DFT results

| Crystal | Space group | System | measured | Method | Result |
|---|---|---|---|---|---|
| Ba2AlSbO6 | #123 | - | - | PBEsol | elastic stiffness c33 222.8 GPa; elastic stiffness c44 122.8 GPa; VRH Poisson's ratio 0.215; isotropic aggregate V_P 6.600 km s⁻¹; speed of sound (shear waves, polycrystal) 3.979 km s⁻¹; θ_D from elastic constants 560.9 K |
| scandium yttrium nitride Sc2YN3 | #139 | - | - | PBEsol | elastic stiffness c33 392.3 GPa; elastic stiffness c44 146.2 GPa; VRH Poisson's ratio 0.196; isotropic aggregate V_P 8.819 km s⁻¹; speed of sound (shear waves, polycrystal) 5.423 km s⁻¹; θ_D from elastic constants 771.5 K |
| MgSnN2 | P3m1 | on the lattice of MgGeN2 | - | r²SCAN | elastic stiffness c33 348.8 GPa; elastic stiffness c44 29.26 GPa; VRH Poisson's ratio 0.404; isotropic aggregate V_P 7.266 km s⁻¹; speed of sound (shear waves, polycrystal) 2.920 km s⁻¹; θ_D from elastic constants 431.0 K |
| ordered In0.5Al0.5N | #156 | - | - | r²SCAN | elastic stiffness c33 351.3 GPa; elastic stiffness c44 67.32 GPa; VRH Poisson's ratio 0.291; Vickers hardness H_V from an empirical formula 12.37 GPa; isotropic aggregate V_P 7.141 km s⁻¹; speed of sound (shear waves, polycrystal) 3.876 km s⁻¹ |
| indium scandium nitride InSc2N3 | #139 | - | - | PW91 | elastic stiffness c33 318.3 GPa; elastic stiffness c44 136.7 GPa; VRH Poisson's ratio 0.226; isotropic aggregate V_P 7.877 km s⁻¹; speed of sound (shear waves, polycrystal) 4.687 km s⁻¹; θ_D from elastic constants 672.0 K |
| BNO4 | #82 | - | - | PBEsol | elastic stiffness c33 237.6 GPa; elastic stiffness c44 133.1 GPa |
| scandium zinc germanide ScZnGe | #189 | - | - | vdW-DF-C09 | elastic stiffness c33 142.3 GPa; elastic stiffness c44 53.55 GPa; VRH Poisson's ratio 0.311; isotropic aggregate V_P 4.926 km s⁻¹; speed of sound (shear waves, polycrystal) 2.581 km s⁻¹; θ_D from elastic constants 333.8 K |
| hcp lead | - | - | Pb (Fm-3m): plasma energy 7.36 eV (Drude fit by eye to infrared optical constants), plasma energy 7.36 eV (from a Drude fit to permittivity) | PBEsol | elastic stiffness c33 60.95 GPa; elastic stiffness c44 7.40 GPa; orientationally averaged unscreened plasma frequency 8.888 eV; in-plane Drude plasma frequency 8.711 eV; unscreened plasma frequency along c 9.232 eV; ρ_0λ averaged over transport directions 8.402 10⁻¹⁶ Ω m² |
| magnesium tin selenide MgSnSe2 | #123 | - | - | PBEsol | elastic stiffness c33 138.9 GPa; elastic stiffness c44 22.36 GPa; VRH Poisson's ratio 0.263; isotropic aggregate V_P 4.465 km s⁻¹; speed of sound (shear waves, polycrystal) 2.532 km s⁻¹; θ_D from elastic constants 289.8 K |
| indium gallium aluminum oxide InGa2AlO6 | #146 | - | - | PBE | elastic stiffness c33 286.9 GPa; elastic stiffness c44 74.13 GPa; VRH Poisson's ratio 0.299; isotropic aggregate V_P 7.061 km s⁻¹; speed of sound (shear waves, polycrystal) 3.779 km s⁻¹; θ_D from elastic constants 575.3 K |
| CsNaF2 | P4/mmm | - | - | PBE | elastic stiffness c33 52.59 GPa; elastic stiffness c44 9.83 GPa |
| SrAlSiH | P3m1 | - | - | rVV10 | elastic stiffness c33 64.86 GPa; elastic stiffness c44 38.47 GPa; VRH Poisson's ratio 0.194; isotropic aggregate V_P 5.845 km s⁻¹; speed of sound (shear waves, polycrystal) 3.603 km s⁻¹; θ_D from elastic constants 441.0 K |
| GaAlO3 | R-3 | - | - | PBEsol | elastic stiffness c33 398.3 GPa; elastic stiffness c44 99.51 GPa |
| gallium aluminum arsenide Ga2AlAs3 | #119 | - | - | WC | elastic stiffness c33 108.4 GPa; elastic stiffness c44 52.51 GPa |
| molybdenum dinitride | #194 | - | - | AM05 | elastic stiffness c33 985.3 GPa; elastic stiffness c44 220.4 GPa; VRH Poisson's ratio 0.242; isotropic aggregate V_P 9.333 km s⁻¹; speed of sound (shear waves, polycrystal) 5.442 km s⁻¹; θ_D from elastic constants 853.5 K |
| WO3 | P4/nmm | - | WO3 (phase not stated): Debye temperature 380 K (1 to 55 K, calorimetric, heat capacity) | PBEsol | elastic stiffness c33 248.8 GPa; elastic stiffness c44 59.80 GPa; VRH Poisson's ratio 0.272; isotropic aggregate V_P 6.836 km s⁻¹; speed of sound (shear waves, polycrystal) 3.826 km s⁻¹; θ_D from elastic constants 526.8 K |